Computed values

## As2 Ga1 Ni7 (space group I4/mmm)
revTPSS results
density of states N(E) averaged over approximately EF ± 0.2 eV: 0.459 states/eV per atom

## As1 O8 Sc2 V1 (space group Amm2), cell parameters taken from Sc2NbVO8
HSE06+BSE results
EB of the lowest-lying direct exciton: 1.329 eV
lowest optically allowed excitonic transition energy: 3.674 eV
n_BSE(589 nm): 2.076

## Mg1 Si1 Sr1 (space group Pnma), ε_[100] = -2%, uniaxial
revM11 results
remark: doubtful
computed direct band gap: 4.174 eV

## Co3 Ir1 Ru1 (space group R3m)
mBEEF results
remark: doubtful: it includes the strain energy of another functional's geometry
ΔEf: 0.08 eV per atom

## Cd3 S4 Zn1 (space group R-3m), at p = 8 GPa
B1WC results
computed electronic band gap: 1.04 eV

## indium mononitride, +2.25% shear, axes [1-100] and [11-20]
optPBE-vdW results
computed electronic band gap: 0.00 eV
experiment: unstrained InN (P63mc): band gap 0.7 eV (approximate)

## As1 Ba1 (space group P63/mmc)
optPBE-vdW results
ΔEf: -1.06 eV per atom

## Ge3Si2C (space group P3m1), +1.5% uniaxial strain along [0001]
PET-OMAD-S (machine-learned potential) results
strain-induced change in total energy: 2.550 meV per atom
σ_uniaxial (tensile > 0): 2.925 GPa

## Hg1 In4 P4 Te1 (space group R3m)
GGA-PBEsol results
average volume per atom: 27.0 A^3/atom

## Ba2 Cu1 O6 U1 (space group Fm-3m)
PET-OMat-S (machine-learned potential) results
lowest q = 0 optical phonon frequency ν_opt (minus sign if imaginary): -156.8 cm^-1

## Nb2TiVO8 (space group Cmmm)
PET-OMat-S (machine-learned potential) results
bulk modulus B0: 189 GPa

## C4 N1 V4 W1 (space group R-3m), cell parameters taken from Ti4WC4N
GGA-PBEsol results
density of states N(E) averaged over approximately EF ± 0.2 eV: 0.573 states/eV per atom

## pre-perovskite PbTiO3 (space group I4/m)
GGA-PBEsol results
ΔEf: -2.35 eV per atom
experiment: PbTiO3 (P4mm): formation enthalpy -1194 kJ/mol, or -2.476 eV/atom (298 K, Kubaschewski's thermochemical tables)

## S1 Se2 (space group P1), (001) in-plane biaxial strain of -1.2%
LDA results
computed direct band gap: 1.335 eV

## CaSnS2 (space group P4/mmm)
LDA (VWN) results
remark: doubtful: it includes the strain energy of another functional's geometry
total-energy difference E − E_P21/m: -21.27 meV per atom

## La1 Sn2 Ta2 (space group I4/mmm)
PET-OMAD-S (machine-learned potential) results
polycrystalline shear modulus in the Voigt-Reuss-Hill approximation: 42.08 GPa
Young's modulus (Voigt–Reuss–Hill average): 111.9 GPa
single-crystal elastic constant C11: 129.7 GPa
single-crystal elastic constant C12: 113.3 GPa
single-crystal elastic constant C13: 71.70 GPa
single-crystal elastic constant C33: 214.7 GPa